Within PBEsol, BaNiF6 in R-3m is found to have a formation energy per atom of -2.5 eV atom⁻¹.
CdVF6 in Fm-3m (in the ferromagnetic phase) was studied in WC, where its net spin moment equals 0.1 μB per atom.
Experimentally, Pd2MnGa (Fm-3m) has a = 6.164 Å (130 K, powder X-ray diffraction). Within r2SCAN, Pd2MnGa in Fm-3m is found to have a theoretical density of 9.566 g/cm^3, an average distance from each atom to its closest neighbor of 2.670 Å, a cell parameter a of 6.165 Å and an average distance from the Pd site to its 8 nearest neighbors of 2.670 Å.
BaYLiTe3 in P21/m was studied in LAK (remark: doubtful), where its reciprocal of the direction-averaged inverse hole effective mass equals 0.655 mₑ.
Within PBEsol, ordered Sc2P0.5As0.5Bi in P2/m ((010)-plane biaxial strain: -3%) is found to have a density of states within about 0.2 eV of the Fermi energy of 0.306 states/eV per atom, an E(ε) − E(0) of 18.15 meV/atom and a direction-averaged in-plane stress σip (positive for tension) of -4.691 GPa.
Within r2SCAN, Lu2Ni2O7 in Fd-3m is found to have a reciprocal of the direction-averaged inverse hole effective mass of 1.463 mₑ, a shear modulus (VRH average) of 124.8 GPa, an E_Hill of 314.7 GPa, an elastic stiffness c11 of 373.9 GPa and an elastic stiffness c12 of 142.1 GPa.
ordered KIn0.5Ga0.5Te2 in I-4 (I-4 ordering, 33% unlike pairs) was studied in HSE06, where its formation energy per atom equals -0.8 eV atom⁻¹.
2H delafossite AgAlO2 (shear strain of +2.4% between the [11-20] and [1-100] directions) was studied in GLLB-SC, where its calculated lowest direct band-gap energy E_dir equals 3.657 eV.
Ca2TeF2 in P-3m1 ((11-20) biaxial strain, ε∥ = -1.5%, ε⊥ = 0) was studied in HSE06, where its effective mass of electrons equals 0.54 mₑ.
hematophanite (Pb4Fe3O8Cl) (under 3 GPa) was studied in mBEEF, where its net spin moment equals 0.9 μB per atom.
InGa2BP4 in Imm2 was studied in HSE06, where its calculated energy gap equals 1.2 eV.
Bi2Ge2Se7 in C2/m was studied in r2SCAN, where its average distance from the Se site to its first coordination shell equals 2.371 Å.
SnCd2STe2 in P-3m1 was studied in PET-OMat-S (machine-learned potential), where its lowest q = 0 optical phonon frequency ν_opt (minus sign if imaginary) equals -53.32 cm^-1.
Al2OTe2 in Imm2 was studied in HSE06, where its theoretical density equals 3.716 g/cm^3, its average distance from each atom to its closest neighbor equals 2.067 Å, its cell parameter a equals 4.179 Å, its unit-cell edge length b equals 11.44 Å, its cell length c equals 6.079 Å and its average distance from the O site to its 2 nearest neighbors equals 1.696 Å.
Ba2SH2 in I4/mmm was studied in HSE06, where its calculated lowest direct band-gap energy E_dir equals 3.380 eV and its median optical transition energy equals 7.165 eV.
Within rVV10, BiPTe3 in R3m is found to have an average volume per atom of 31 Å3/atom.
InPbIO6 in P312 was studied in MACE-MPA-0 (machine-learned potential) (remark: without LO-TO splitting), where its highest phonon wavenumber at q = 0 (without LO–TO splitting) equals 630 cm^-1.
Within PBEsol, Fe3N8 in R-3m (up-up-down spin configuration) is found to have an average distance from each atom to its closest neighbor of 1.434 Å.
BaCa3O4 in Pm-3m (on the lattice of SrCa3O4) was studied in HSE06 (remark: doubtful: two programs disagree under PBEsol), where its elastic stiffness c11 equals 269.7 GPa, its ν_VRH equals 0.287 and its longitudinal sound velocity vl (polycrystalline) equals 7.238 km s⁻¹.
C8H28F6N2O4V2 in P-1 (under 1 GPa) was studied in rVV10, where its lowest q = 0 optical phonon frequency ν_opt (minus sign if imaginary) equals 46.33 cm^-1.
Within MACE-MPA-0 (machine-learned potential), Sn3Hg3S2Te4 in Pm (remark: without LO-TO splitting) is found to have a highest phonon wavenumber at q = 0 (without LO–TO splitting) of 199 cm^-1.
Zr4TiVN6 in Amm2 was studied in PET-OMat-S (machine-learned potential), where its formation energy per atom equals -1.6 eV atom⁻¹.
ordered Sn2PbS0.5Te2.5 in P3m1 (-3% [11-20] uniaxial strain) was studied in MACE-MPA-0 (machine-learned potential), where its E(ε) − E(0) equals 3.335 meV/atom and its uniaxial stress (+ tensile, − compressive) equals -1.147 GPa.
Within rev-vdW-DF2, Ga2STe2 in R-3m is found to have a calculated energy gap of 0.0 eV.
Within MS-B86bl, La2PdCuSi4 in Amm2 is found to have a density of states within about 0.2 eV of the Fermi energy of 0.285 states/eV per atom.
Within HSE06, BaV2PbO6 in P4/mmm is found to have a calculated energy gap of 0.0 eV.
VAu in P21/m was studied in r2SCAN, where its min. NN distance for Au equals 2.751 Å.
Cu2HgSnSTe3 in Cm was studied in PET-OMAD-S (machine-learned potential), where its average volume per atom equals 27 Å3/atom.
RbKHgSb in F-43m was studied in r2SCAN, where its density of states within about 0.2 eV of the Fermi energy equals 0.558 states/eV per atom, its mean magnitude of the group velocity on the Fermi surface equals 3.416 10⁵ m/s and its relative energy E_rel (reference: P-6m2 structure) equals 16.33 meV/atom.
CdIn2SiO6 in R3 (R3 ordering, 38% unlike pairs) was studied in r2SCAN, where its formation energy per atom equals -1.9 eV atom⁻¹.
YNiS3 in Pnma was studied in r2SCAN, where its density of states within about 0.4 eV of the Fermi energy equals 0.410 states/eV per atom.
Cu2HgSnSeTe3 in Cm was studied in r2SCAN, where its density of states within about 0.2 eV of the Fermi energy equals 0.061 states/eV per atom.